SbScO3 (R3m, #160) by SOGGA11 (remark: doubtful) => harmonic average of the effective mass of holes over crystal directions 3.153 m₀
Ni3In (P63/mmc), -2.4% uniaxial strain along [1-100] by DFT-r2SCAN => min. optical phonon freq. at Γ (imag. as negative) 83.23 cm⁻¹
RbClF6 (R-3m) by PET-MAD-S 1.6 (machine-learned potential) (remark: without LO-TO splitting) => highest-frequency Γ mode without LO–TO splitting 585 cm⁻¹
Ta2GaC (R3m) by LAK => atomic volume 14.6 A^3/atom
ordered InP0.75Sb0.25 (Pmm2, #25) by DFT-HSE06 => me* 0.06 m₀
B1 zirconium mononitride, -1.6% isotropic strain within the (111) plane by MACE-MPA-0 (machine-learned potential) => energy relative to the unstrained structure 7.966 meV per atom, average in-plane normal stress (+ tensile, − compressive) -6.626 GPa
RbFeF6 (R-3m) by r2SCAN+rVV10 => atomic volume 14.5 A^3/atom
LiSb3O4F2 (Amm2, #38) by DFT-PBEsol (remark: doubtful) => harmonic average of the effective mass of holes over crystal directions 2.301 m₀
Sn5CaTe6 (C2/m, #12) by DFT-PBEsol => ΔEf -0.50 eV per atom
InAuNi2 (P4/mmm, #123), lattice parameters set to Pd2AuIn values by optPBE-vdW => min. optical phonon freq. at Γ (imag. as negative) 49.53 cm⁻¹
Mg5Be3S6Se2 (P3m1, #156) by DFT-r2SCAN => ΔEf -1.35 eV per atom
TiRuAl6 (P4/mmm) by rMS-RPBEl => ΔEf -0.36 eV per atom
ordered In0.8Al0.2P (I-4m2, #119) by evGW@r2SCAN => theoretical direct band gap 1.838 eV [experiment: In0.8Al0.2P (P63mc): band gap = 1.8 eV (nanostructure, 300 K, broad cathodoluminescence peak assigned to the shell)]
RuYPO (P4/nmm, #129) by DFT-HSE06 => theoretical band-gap energy 0.00 eV
Si3Ge2Sn (I-4m2, #119), uniaxial strain ε = -3.6% along [001] by vdW-DF3-opt2 => atomic volume 23.0 A^3/atom
lanthanum lutetium oxide (P-6m2, #187) by DFT-PBEsol => ΔEf -3.27 eV per atom